Computed values

rhombohedral ordered GaAs₀.₆Sb₀.₄ (No. 160) (+2.4% biaxial strain in the (11-20) plane) was studied in PET-OMat-S (machine-learned potential), where its mean atomic volume equals 27 A^3/atom.
tetragonal intermetallic MnCo₄Ni₃ (No. 115) (+2% uniaxial strain along [001]) was studied in DFT-LDA, where its magnetization M equals 1.4 μ_B/atom.
In experiments on unstrained PtAl (cubic chiral B20 (FeSi type), P213), the band gap is 0 eV (metallic, no gap). B2 PtAl (+1.5% biaxial strain in the (001) plane, other dimensions held) was studied in r2SCAN meta-GGA, where its calculated E_gap equals 0.0 eV.
orthorhombic potassium chromium manganese fluoride (K₂CrMnF₁₀) (No. 26) was studied in PBE+U, where its unit cell dimension a equals 5.487 Å, its b equals 7.620 Å and its unit-cell parameter c equals 10.44 Å.
Measurements on In0.5Ga0.5N (alloy, wurtzite, P63mc) find a band gap of 1.75 eV (film, 295 K, optical absorption). tetragonal ordered In₀.₅Ga₀.₅N (No. 115) was studied in PBE0, where its calculated minimum direct band gap equals 2.225 eV.
Within PET-OMat-S (machine-learned potential), monoclinic Al₆N₅P (No. 8) is found to have a lowest ω_opt(Γ) (< 0 if imaginary) of 136.4 cm^-1.
Within vdW-DF-C09, orthorhombic hafnium zirconium niobium nitride (HfZrNbN₃) (No. 44) is found to have a mean atomic volume of 11 A^3/atom.
Within DFT (PBEsol), hexagonal ordered FeSe₀.₅Te₀.₅ (No. 187) (remark: doubtful) is found to have a spin polarization near E_F of -23.36 %.
trigonal ZrSiC₂ (No. 156) was studied in HSE06 hybrid DFT, where its calculated minimum direct band gap equals 1.508 eV.
Within DFT (PBE), a 2D slab of molybdenum selenide (MoSe₂) is found to have a calculated minimum direct band gap of 1.449 eV.
Within PET-MAD-S 1.6+D3(BJ) (machine-learned potential), monoclinic scandium aluminum nitride (Sc₅AlN₆) (No. 12) is found to have a mean atomic volume of 11 A^3/atom.
Within non-SCC DFTB (tight binding), α-cristobalite SiO₂ (+3.38% shear strain between [110] and [001]) is found to have a strain energy per atom of 3.417 meV/atom and a tangential stress of 2.402 GPa.
Within DFT (PBE), trigonal Sb₂GaP₂As (No. 156) is found to have a calculated density of 4.072 g/cm³, a ⟨d_NN⟩ of 2.536 Å, a unit cell dimension a of 3.863 Å, a unit-cell parameter c of 14.20 Å and a ⟨d⟩ from the Sb site to its 4 NNs of 2.937 Å.
tetragonal intermetallic CePdGa₆ (No. 123) (-1% biaxial strain in the (100) plane) was studied in r2SCAN meta-GGA, where its strain energy per atom equals 1.863 meV/atom and its mean biaxial stress (tension positive) equals -1.429 GPa.
orthorhombic ordered Ge₀.₅Si₀.₅O₂ (No. 65) (+2% uniaxial strain along [100]) was studied in PET-OMat-S+D3(BJ) (machine-learned potential), where its strain energy per atom equals 4.809 meV/atom and its uniaxial tensile stress (negative in compression) equals 8.541 GPa.
rhombohedral scandium bismuth aluminum oxide (Sc₂BiAlO₆) (No. 146) (-1% uniaxial strain along [0001]) was studied in WC, where its mean atomic volume equals 12 A^3/atom.
elpasolite Cs₂LiYCl₆ (No. 225) (at 6 GPa) was studied in DFT-LDA, where its lowest ω_opt(Γ) (< 0 if imaginary) equals 61.58 cm^-1 and its relative permittivity ε_r (electronic contribution, averaged over directions) equals 3.595.
monoclinic In₂GeSiO₇ (No. 8) was studied in revPBE, where its calculated E_gap equals 2.0 eV.
monoclinic scandium gallium indium nitride (ScGa₂In₃N₆) (No. 12) was studied in r2SCAN meta-GGA, where its calculated E_gap equals 1.5 eV.
Within HSE06@PBE, a sheet of MoSeTe (+0.75% uniaxial strain in its plane, at right angles to a shortest lattice vector) (remark: doubtful) is found to have an electron affinity of 3.9 eV.
Within DFT-LDA, monoclinic ordered Sn₀.₅Si₀.₅O₂ (No. 5) (remark: doubtful) is found to have a harmonic average of the effective mass of holes over crystal directions of 5.774 m_e.
tetragonal ordered PbS₀.₅Se₀.₅ (No. 123) was studied in rSCAN (remark: doubtful: it includes the strain energy of another functional's geometry), where its energy difference ΔE with respect to the Amm2 phase equals -30.99 meV/atom.
Within r2SCAN meta-GGA, a 2D slab of ordered ZrS₁.₅Se₀.₅ is found to have an electron affinity of 5.7 eV.
Ga3AlAs3Sb (Pmm2) was studied in WC, where its calculated E_gap equals 0.5 eV.